Calculated properties

## 3R-LaCuO<sub>2</sub>, [11-20] axis strained uniaxially by +1%
SCAN0 results
volume: 17.9 A^3/atom
measured: unstrained LaCuO2 (R-3m): volume = 18.10 Å³/atom (diffraction)

## HfSnO<sub>4</sub> (space group No. 113)
BLYP results
volume: 13.3 A^3/atom

## GaAlAs2 (space group P21/m)
DFT-PBEsol results
volume: 23.3 A^3/atom

## SrO<sub>4</sub>Br<sub>2</sub> (space group No. 68)
rVV10 results
volume: 17.4 A^3/atom

## Cu4ZrS4 (space group I-42m), +0.8% biaxial strain in the (110) plane
DFT-r2SCAN results
volume: 18.5 A^3/atom

## KGaO2 (space group P-3m1)
DFT-PBEsol results
volume: 12.2 A^3/atom
measured: KGaO2 (Pbca): volume = 15.07 Å³/atom (diffraction)

## Ba<sub>2</sub>AgAu (space group No. 156)
rSCAN results
volume: 44.4 A^3/atom

## Ag2Al2SSe3 (space group C2)
MACE-MPA-0 (machine-learned potential) results
volume: 24.5 A^3/atom

## KSbS<sub>2</sub> (space group No. 15)
DFT-PBEsol results
volume: 28.6 A^3/atom

## ordered Ba<sub>0.75</sub>Sr<sub>0.25</sub>O<sub>2</sub> (space group No. 71)
DFT-PBEsol results
volume: 15.5 A^3/atom

## Si<sub>2</sub>CGe (space group No. 122)
PET-OMat-S (machine-learned potential) results
volume: 15.1 A^3/atom

## TaNiPtZn (space group No. 22)
DFT-r2SCAN results
volume: 14.3 A^3/atom

## Ti<sub>2</sub>VGe<sub>6</sub> (space group No. 21)
PET-MAD-S 1.6 (machine-learned potential) results
volume: 15.3 A^3/atom

## Al3NPAs (space group P3m1)
CAM-B3LYP results
volume: 17.5 A^3/atom

## Cs<sub>3</sub>RbNa<sub>2</sub>P<sub>2</sub> (space group No. 156)
DFT-r2SCAN results
volume: 37.9 A^3/atom

## K2HfCl2I4 (space group C2/m)
PBE0 results
volume: 39.1 A^3/atom

## GeAs (space group C2/m)
r²SCAN+D3(BJ) results
volume: 24.0 A^3/atom

## AuInTe<sub>2</sub> (space group No. 121)
PET-MAD-S 1.6+D3(BJ) (machine-learned potential) results
volume: 32.7 A^3/atom

## WMoPt2 (space group Pmmm)
vdW-DF2 results
volume: 16.8 A^3/atom

## Ga<sub>6</sub>PAs<sub>4</sub>Sb (space group No. 156)
HISS results
volume: 22.9 A^3/atom

## TaRu<sub>2</sub> (space group No. 65)
PET-OMat-S (machine-learned potential) results
volume: 15.3 A^3/atom

## gamma-cesium lead iodide, [100] axis strained uniaxially by -2.4%
r²SCAN+rVV10 results
volume: 44.1 A^3/atom
measured: unstrained CsPbI3 (Pnma): volume = 44.51 Å³/atom (295 K, diffraction)

## Ni2CuPb (space group I4/mmm)
DFT-PBEsol results
volume: 13.5 A^3/atom

## Pt<sub>5</sub>CdP (space group No. 123)
DFT-r2SCAN results
volume: 15.7 A^3/atom

## KBrF (space group No. 139)
AM05 results
volume: 24.7 A^3/atom

## Rb2GeCl2Br4 (space group C2/m)
DFT-PBEsol results
volume: 30.1 A^3/atom

## CoPt2Pd (space group P4/mmm)
DFT-PBEsol results
volume: 13.9 A^3/atom

## MgTi<sub>2</sub>O<sub>4</sub> (space group No. 227)
HSEsol results
volume: 10.5 A^3/atom

## LaPd<sub>2</sub>Ag<sub>3</sub> (space group No. 191)
BLYP results
volume: 21.7 A^3/atom

## ScIn<sub>3</sub>AlN<sub>5</sub> (space group No. 160), [1-100] axis strained uniaxially by +3%
DFT-HSE06 results
volume: 14.4 A^3/atom

## Mg<sub>4</sub>RhPd<sub>2</sub>Au (space group No. 166), [0001] axis strained uniaxially by +1%
DFT-HSE06 results
volume: 16.0 A^3/atom

## H<sub>2</sub>AlBr<sub>5</sub> (space group No. 1)
r²SCAN+D4 results
volume: 27.8 A^3/atom